wolframite-type manganese tungstate, geometry: r2SCAN+U by G₀W₀@r2SCAN → calculated direct gap E_g^dir 3.26 eV
defect chalcopyrite zinc gallium selenide by rVV10 → calculated direct gap E_g^dir 1.09 eV; vs experimental value: band gap 2.2 eV (defect chalcopyrite, 298 K, approximate)
K2S5Sn2 (space group C2/c), structure from r2SCAN with the rVV10 vdW correction by HSE06 with spin-orbit coupling → calculated direct gap E_g^dir 2.62 eV
α-bismuth niobate by BLYP → calculated direct gap E_g^dir 3.11 eV; vs experimental value: BiNbO4 (P-1): optical gap 3.36 eV (at an unstated temperature, by diffuse reflectance, on a polycrystal)
B1 potassium iodide by HSE → calculated direct gap E_g^dir 4.86 eV; vs experimental value: band gap 6.0 eV (rocksalt)
Hg3AsS4Br (space group P63mc), on the r2SCAN structure by an optimally tuned hybrid with spin-orbit coupling → calculated direct gap E_g^dir 2.86 eV
GeIn2Li2S6 (space group Cc) by r²SCAN → calculated direct gap E_g^dir 2.48 eV; vs experimental value: band gap 3.45 eV (powder)
Cs3Bi2Br9 (space group P-3m1) by revPBE → calculated direct gap E_g^dir 2.81 eV; vs experimental value: band gap 2.5 eV
YAG (Y3Al5O12) (space group Ia-3d) by r2SCAN0 → calculated direct gap E_g^dir 7.39 eV; vs experimental value: band gap 6.6 eV (garnet)
Ba3O15Sr2Ti5 (space group C2/m), single point on the r2SCAN geometry by HSE06 with spin-orbit coupling → calculated direct gap E_g^dir 3.38 eV; vs experimental value: Ba0.6Sr0.4TiO3 (alloy, Pm-3m): smallest direct gap 3.55 eV (film, optical transmission)
TlTiO(PO4) (space group Pna21) by PBE0 → calculated direct gap E_g^dir 4.85 eV
sulvanite-type copper niobium sulfide by HSE06+D3 → calculated direct gap E_g^dir 3.14 eV
B1 strontium sulfide, structure from r2SCAN with the rVV10 vdW correction by HSE06 with spin-orbit coupling → calculated direct gap E_g^dir 3.91 eV; vs experimental value: smallest direct gap 4.83 eV (NaCl type, single crystal, 2 K, direct gap at X point)
GeLi2PbS4 (space group I-42m) by B3LYP → calculated direct gap E_g^dir 3.37 eV
LiCaAlF6 (space group P-31c) by BEEF-vdW → calculated direct gap E_g^dir 7.90 eV; vs experimental value: optical gap 10.7 eV (optical absorption edge)
Ba3Dy2P4S16 (space group Pbcn), single point on the r2SCAN geometry by DD-r2SCANH (remark: 4f levels left out) → calculated direct gap E_g^dir 4.10 eV